formula & symmetry & case & functional & valence band maximum below the vacuum level [eV] & measured \\
\hline
Ga2Al2As3Sb & R3m & (11-20) surface, 10.4 Å film & HSE & 5.36 & - \\
alpha-PbF2 & Pnma & (010) surface, 7.7 Å film & r²SCAN & 6.91 & - \\
BP & - & thin (10$\bar{1}$0)-oriented layer, about 8 Å thick & GGA-PBE & 5.18 & - \\
HgMg3S3Se & P3m1 & (11-20) surface, 10.3 Å film & HSE03 & 6.37 & - \\
(110)-oriented B1 PbS surface & - & 10.6 Å film & LAK & 4.53 & PbS (Fm-3m): ionisation energy 5 eV (photoemission threshold) \\
alpha-SnSe & - & free-standing 2D crystal, 2 layers & DFT-LDA & 4.60 & SnSe (orthorhombic (GeS-type, Pnma)): ionisation energy 4.92 eV ((100) face, XPS secondary cut-off) \\
TaNbO5 & P21/m & (010) surface, 9.6 Å film & HSE06@PBE & 7.35 & - \\
CaZn2Sb2 & P-3m1 & (11-20) surface, 4.4 Å film & GGA-PBE & 4.57 & - \\
(110)-oriented zinc-blende BeTe surface & - & 5.9 Å film & revPBE & 5.45 & - \\
(001)-oriented ZnSn$_{2}$O$_{5}$ surface & Cmcm & 5.2 Å film & LAK & 6.37 & - \\
(11$\bar{2}$0)-oriented CuYOS surface & R3m & 7.6 Å film & WC & 4.09 & - \\
α-GeSe & Pnma & sheet, 2 layers & rev-vdW-DF2 & 4.72 & GeSe (orthorhombic (GeS-type, Pnma)): ionisation energy 5.47 eV (photoemission) \\